SCAN+rVV10 gives Nb₈Ir intermetallic (I4/mmm) a volume of 17 Å³ per atom.
r2SCAN gives Zn₄SeS₂Te (I-4) (+2% biaxial strain parallel to (100)) a volume of 23 Å³ per atom.
PET-OMat-S (machine-learned potential) predicts that MgZr intermetallic (P-3m1) has a volume of 23 Å³ per atom.
PBEsol predicts that LaCu₂ZnHg intermetallic (F222) has a volume of 19 Å³ per atom.
MACE-MPA-0+D3(BJ) (machine-learned potential) predicts that SrCaSb (strontium calcium antimonide) (I4/mmm) (external pressure of 2 GPa) has a volume of 31 Å³ per atom.
Experimentally, InGaO3 (P63/mmc) at ambient pressure has a volume of 11.42 Å³/atom (diffraction). HSE06 gives hexagonal InGaO3 (P63/mmc) (at 3 GPa) a volume of 11 Å³ per atom.
BEEF-vdW gives Cd₂Zn₂S₃Se (Cmm2) (ε_[010] = +2.4%, uniaxial) a volume of 24 Å³ per atom.
HISS+SOC gives chalcopyrite CuBSe₂ (-4.5% biaxial strain parallel to (100)) a volume of 16 Å³ per atom.
In experiments on unstrained BAs (F-43m), the volume is 13.63 Å³/atom (diffraction). r2SCAN predicts that w-BAs (ε_[0001] = -4.5%, uniaxial) has a volume of 13 Å³ per atom.
r2SCAN gives HfPd2O6 (P-31m) a volume of 11 Å³ per atom.
PET-OMAD-S (machine-learned potential) predicts that Sn4STe3 (R-3m) has a volume of 29 Å³ per atom.
PET-OMat-S (machine-learned potential) predicts that Sr₂Pd₂Mn₂Si₃Ge (C2) has a volume of 18 Å³ per atom.